PET-OMat-S (machine-learned potential) predicts that Na2TaNbO6 (P4/mmm, no. 123) has an atomic volume of 13 Å^3/atom. PET-OMat-S (machine-learned potential) gives Ga2AlN3 (P-3m1) an atomic volume of 9 Å^3/atom. GGA-PBEsol gives TiCu (P-6m2, no. 187) ((0001)-plane biaxial strain: -2.4%) an atomic volume of 13 Å^3/atom. In the lab, unstrained TiCu (P4/mmm) shows a volume of 14.08 Å³/atom (diffraction). SevenNet-0 (machine-learned potential) gives Au3CdNiSe4 (P-43m, no. 215) an atomic volume of 26 Å^3/atom. LDA predicts that ZnO (zinc oxide) (P4/mmm, no. 123) ((001)-plane biaxial strain: -1%) has an atomic volume of 13 Å^3/atom. As measured, unstrained ZnO (P63mc) has a volume of 11.80 Å³/atom (diffraction). PET-OMAD-S (machine-learned potential) gives Ga8As5Sb3 (Cm, no. 8) an atomic volume of 25 Å^3/atom. GGA-PBEsol gives Hf3SiO8 (Immm, no. 71) (-1.6% [010] uniaxial strain) an atomic volume of 11 Å^3/atom. rigid-ion Morse (force field) gives GeSiO4 (P21/c) (+0.75% uniaxial strain along [001]) an atomic volume of 9 Å^3/atom. revPBE+D3(BJ) gives InGaN2 (P-4m2, no. 115) an atomic volume of 13 Å^3/atom. GGA-PBEsol predicts that B2 ZrRu ((001)-plane biaxial strain: -1.2%) has an atomic volume of 17 Å^3/atom. Experimentally, unstrained ZrRu (Pm-3m) has a volume of 17.16 Å³/atom (diffraction). r²SCAN predicts that BaIn2 (P4/nmm) has an atomic volume of 35 Å^3/atom. r²SCAN predicts that SnSi3C2Ge2 (Cm, no. 8) has an atomic volume of 16 Å^3/atom. MACE-MPA-0 (machine-learned potential) predicts that SiO2 (silica) (P6222, no. 180) ((10-10)-plane biaxial strain: -0.75%) has an atomic volume of 14 Å^3/atom. Measurements on unstrained SiO2 (P6222) find a volume of 13.23 Å³/atom (diffraction). LDA gives CdS (cadmium sulfide) (P3221, no. 154) an atomic volume of 20 Å^3/atom. Measurements on CdS (F-43m) find a volume of 24.81 Å³/atom (diffraction). rev-vdW-DF2 gives zinc-blende InP (F-43m) (-2% biaxial strain in the (001) plane) an atomic volume of 26 Å^3/atom. When unstrained InP (F-43m) is measured, the volume is 25.27 Å³/atom (diffraction). PET-OMAD-S (machine-learned potential) predicts that BaSe3 (barium triselenide) (P-421m, no. 113) ((001)-plane biaxial strain: +1.5%) has an atomic volume of 28 Å^3/atom. As measured, unstrained BaSe3 (P-421m) has a volume of 28.15 Å³/atom (diffraction). rev-vdW-DF2 gives PbGe2C (P3m1) (at 0.5 GPa) an atomic volume of 19 Å^3/atom. LDA predicts that CuScO2 (R3m) has an atomic volume of 12 Å^3/atom. As measured, CuScO2 (P63/mmc) has a volume of 12.77 Å³/atom (50 K, diffraction). MACE-MPA-0+D3(BJ) (machine-learned potential) predicts that Hf2SSe3 (P3m1, no. 156) ((0001)-plane biaxial strain: -1%) has an atomic volume of 23 Å^3/atom. GGA-PBEsol predicts that Al2B3N5 (C2, no. 5) ((001)-plane biaxial strain: +3%) has an atomic volume of 8 Å^3/atom. GGA-PBEsol gives Co3NiSi8 (R-3m, no. 166) ((0001)-plane biaxial strain: -1%) an atomic volume of 12 Å^3/atom. PET-OMat-S (machine-learned potential) gives RuCo3NiSi10 (Cm, no. 8) an atomic volume of 13 Å^3/atom. GGA-PBE gives NbVN2 (P3m1, no. 156) an atomic volume of 12 Å^3/atom. MS2 gives Bi2O2Se (bismuth oxyselenide) (I4/mmm, no. 139) (-2.4% [001] uniaxial strain) an atomic volume of 18 Å^3/atom. Experimentally, unstrained Bi2O2Se (I4/mmm) has a volume of 18.49 Å³/atom (diffraction). GGA-PBE predicts that SnSi7 (Pm) has an atomic volume of 22 Å^3/atom. GGA-PBEsol predicts that Ta3Zr2C3Si2 (R3m, no. 160) has an atomic volume of 14 Å^3/atom. rev-vdW-DF2 predicts that PtNF (P3m1, no. 156) (pressurized to 2 GPa) has an atomic volume of 12 Å^3/atom. GGA-PBEsol predicts that Ru4SiGe (P-6m2, no. 187) has an atomic volume of 13 Å^3/atom. GFN1-xTB (tight binding) predicts that Sn3Si (P-4m2, no. 115) has an atomic volume of 31 Å^3/atom. MACE-MPA-0 (machine-learned potential) gives SrTiO3 (strontium titanate) (R3m, no. 160) an atomic volume of 12 Å^3/atom. Experiment gives SrTiO3 (Pm-3m) a volume of 11.91 Å³/atom (diffraction). PET-OMAD-S (machine-learned potential) gives NbP (niobium phosphide) (P-6m2, no. 187) ((0001)-plane biaxial strain: +1%) an atomic volume of 16 Å^3/atom. PET-MAD-S 1.6 (machine-learned potential) gives AsNbSe4 (Cmmm, no. 65) an atomic volume of 25 Å^3/atom.